Simulation summary

Crystal  Space group  Case  measured  Theory  Remark  Result
orthorhombic BiGa3Ge2S8  #21  -  -  PBE  -  unit-cell edge length a 7.524 Å; cell parameter along the b axis 10.19 Å; c 7.553 Å; ρ_calc 4.700 g/cm³; average nearest-neighbor distance ⟨dNN⟩ 2.502 Å
cubic triiron aluminide  #225  at 5 GPa  Fe3Al (Fm-3m) at ambient pressure: saturation moment per atom 1.3 μB  PBEsol  -  net magnetic moment μ 1.4 μ_B/atom
Zr2Rh4AlSb  R-3m  -1% biaxial strain in the (0001) plane  -  r²SCAN  -  N(E) within ~0.2 eV of EF 0.353 states/eV per atom; strain energy per atom 2.765 meV atom⁻¹; average in-plane stress (tensile positive) -2.730 GPa
Na2MgHg  P63/mmc  -  -  RPBE  -  lowest optical-branch frequency at the BZ center (negative for an imaginary mode) 27.98 cm-1
trigonal Al3As2Ga3N3P  #157  -  -  r²SCAN  -  calculated E_gap 0.0 eV
Zn4S5F3  Imm2  on the lattice of Ni4S5F3  -  PBE  -  average nearest-neighbor distance ⟨dNN⟩ 2.060 Å; average distance from the Zn site to the atoms in its nearest-neighbour shell 2.185 Å
monoclinic Bi2FeO6Sc  #12  -  -  r²SCAN  -  N(E) within ~0.2 eV of EF 0.085 states/eV per atom; electron spin polarization in an energy window around EF 25.52 %; highest spin moment of any atom 4.096 μ_B
orthorhombic AlGaMgO4  #74  -2% biaxial strain in the (001) plane  -  PBE  -  electron effective mass 0.33 mₑ
rhombohedral scandium oxide  #160  -  Sc2O3 (Ia-3): volume 11.89 Å³/atom (296 K, diffraction)  r2SCAN+rVV10  -  volume 12 Å3/atom
tetragonal HfO4W  #123  -  -  PBE  without LO-TO splitting  maximum zone-center phonon frequency (no LO-TO splitting) 632 cm-1
trigonal AlB2P2Sb  #156  at 10 GPa  -  PBEsol  doubtful: the gap is so narrow that the bands may be crossed or inverted  calculated minimum direct band gap 0.715 eV
hexagonal InGaO3  P63/mmc  -1% biaxial strain in the (0001) plane  unstrained InGaO3 (β-Ga2O3 type, C2/m): band gap 3.3 eV (approximate)  mBJ  -  calculated minimum direct band gap 4.089 eV
Ge2VBiS5  P3m1  -  -  rVV10  -  formation energy -0.5 eV per atom
monoclinic tungsten trioxide  #14  -  WO3 (γ, monoclinic I): band gap 2.6 eV (298 K)  PBEsol  -  calculated E_gap 1.6 eV
B20 CoSi  P213  -4.5% biaxial strain in the (001) plane, other dimensions held  -  PET-OMat-S+D3(BJ) (machine-learned potential)  -  lowest optical-branch frequency at the BZ center (negative for an imaginary mode) 228.5 cm-1
cubic cuprous oxide  #224  +1.5% uniaxial strain along [001], other dimensions held  -  rigid-ion Morse (force field)  -  lowest optical-branch frequency at the BZ center (negative for an imaginary mode) 25.31 cm-1
cubic AgZn  #221  on the lattice of AgCd  unstrained AgZn (phase not stated): band gap 0 eV (metallic, no gap)  PBE+D3(BJ)  -  calculated E_gap 0.0 eV
TiNbC2  R-3m  +3.6% shear strain between [1-100] and [11-20]  -  PBE  -  N(E) within ~0.2 eV of EF 0.322 states/eV per atom; average vF 6.012 10⁵ m/s; strain energy per atom 8.877 meV atom⁻¹; shear stress component 7.358 GPa
vacancy-ordered double perovskite Cs2PdBr6  Fm-3m  -  -  WC  -  electron effective mass 0.53 mₑ
InSbTe3  -  sheet, on the lattice of BiSbTe3  -  PBEsol  -  calculated E_gap 0.3 eV
Lu4Fe3C6  R-3m  -  -  PBE  -  volume 14 Å3/atom
WMoN2Br2  P-6m2  -  -  rev-vdW-DF2  -  ρ_calc 8.672 g/cm³; average nearest-neighbor distance ⟨dNN⟩ 2.359 Å; unit-cell edge length a 3.059 Å; c 11.05 Å; ⟨dNN⟩ (N site, 3-fold coordination) 2.097 Å
orthorhombic Co2CuNi  #25  -3.6% biaxial strain in the (001) plane, other dimensions held  -  r²SCAN  -  N(E) within ~0.2 eV of EF 0.800 states/eV per atom; average vF 3.311 10⁵ m/s; electron spin polarization in an energy window around EF -66.55 %; highest spin moment of any atom 1.850 μ_B; strain energy per atom 45.72 meV atom⁻¹; average in-plane stress (tensile positive) -20.42 GPa
ScTaO4  I-4m2  -  -  vdW-DF2  doubtful  electron effective mass 0.51 mₑ